DFT results

rock-salt rubidium fluoride | PBE0 | bulk elastic modulus: 27 GPa; vs measured: bulk modulus = 27.3 GPa (298 K)
filled skutterudite PrRu₄P₁₂ | DFT (PBEsol) | bulk elastic modulus: 180 GPa; vs measured: bulk modulus = 207 GPa (give or take 12, at room temperature, by x-ray diffraction under pressure, on a powder)
ferroelectric sodium nitrite | rVV10, Reuss's bound, as under hydrostatic pressure | bulk elastic modulus: 30 GPa; vs measured: bulk modulus = 21.9 GPa (single crystal, diamond-anvil single-crystal XRD)
rock-salt potassium bromide (space group Fm$\bar{3}$m) | DFT (PBE) | bulk elastic modulus: 14 GPa; vs measured: bulk modulus = 15 GPa
sapphire (aluminum oxide), r2SCAN-optimized structure | AFQMC, under hydrostatic pressure (remark: in a supercell of 10 atoms, carried to the infinite crystal by the RPA) | bulk elastic modulus: 255 GPa; vs measured: bulk modulus = 251 GPa (corundum, adiabatic)
tetragonal zircon BiVO4 (space group I41/amd) | revPBE, Reuss's bound, as under hydrostatic pressure | bulk elastic modulus: 93 GPa; vs measured: BiVO4 (C2/c): bulk modulus = 150 GPa
hP12-WB2 (space group P63/mmc) | LAK | bulk elastic modulus: 328 GPa; vs measured: bulk modulus = 349 GPa (powder, ultrasonic)
skutterudite cobalt triarsenide | PBE+U | bulk elastic modulus: 111 GPa; vs measured: bulk modulus = 101 GPa (skutterudite)
gadolinium calcium oxyborate (Ca$_{4}$GdO(BO$_{3}$)$_{3}$) (space group Cm) | rVV10 | bulk elastic modulus: 104 GPa
CABB (Cs$_{2}$AgBiBr$_{6}$) (space group Fm$\bar{3}$m) | r²SCAN+D3 | bulk elastic modulus: 26 GPa; vs measured: bulk modulus = 27.3 GPa
alpha-silver gallium oxide (space group R$\bar{3}$m) | revPBE+D3 | bulk elastic modulus: 144 GPa; vs measured: bulk modulus = 169 GPa (3-layer polytype, powder, synchrotron XRD to 9.7 GPa)
zinc-blende cuprous chloride | revTPSS | bulk elastic modulus: 54 GPa; vs measured: bulk modulus = 39.3 GPa (sphalerite)
aluminum nitride (AlN) | r²SCAN+D3 | bulk elastic modulus: 214 GPa; vs measured: bulk modulus = 200 GPa (polycrystal, ultrasonic)
tephroite (manganese(II) orthosilicate) | rVV10 | bulk elastic modulus: 76 GPa; vs measured: bulk modulus = 131 GPa (olivine)
CuSe3Br (space group Pmna) | DFT (LDA) | bulk elastic modulus: 27 GPa
BaCrO4 (space group Pnma) | rev-vdW-DF2 | bulk elastic modulus: 54 GPa; vs measured: bulk modulus = 53 GPa (high-pressure X-ray diffraction in methanol-ethanol)
alpha-tungsten disilicide | DFT (LDA) | bulk elastic modulus: 240 GPa; vs measured: bulk modulus = 222 GPa
2H-SnS2 (space group P-3m1) | MS2 | bulk elastic modulus: 20 GPa; vs measured: bulk modulus = 27.9 GPa
CsCl-type TmCd | RPBE | bulk elastic modulus: 55 GPa
cobalt triphosphide skutterudite | revPBE | bulk elastic modulus: 143 GPa; vs measured: bulk modulus = 152 GPa (skutterudite)
sodium iodide (NaI) (space group Fm$\bar{3}$m), cell and ions relaxed in r2SCAN+rVV10 | AFQMC, under hydrostatic pressure (remark: in a supercell of 8 atoms, carried to the infinite crystal by the RPA) | bulk elastic modulus: 18 GPa; vs measured: bulk modulus = 15.1 GPa (piston volume)
rock-salt rubidium chloride (space group Fm$\bar{3}$m) | vdW-DF-cx | bulk elastic modulus: 15 GPa; vs measured: bulk modulus = 15.6 GPa (ultrasonic)
α-tin monoselenide (space group Pnma), cell and ions relaxed in r2SCAN+rVV10 | AFQMC, under hydrostatic pressure (remark: in a supercell of 16 atoms, carried to the infinite crystal by the RPA) | bulk elastic modulus: 36 GPa; vs measured: bulk modulus = 31.1 GPa (alpha-SnSe, GeS type, orthorhombic Pnma, synchrotron powder XRD in DAC)
scheelite yttrium lithium fluoride | r²SCAN+D4 | bulk elastic modulus: 89 GPa; vs measured: bulk modulus = 81 GPa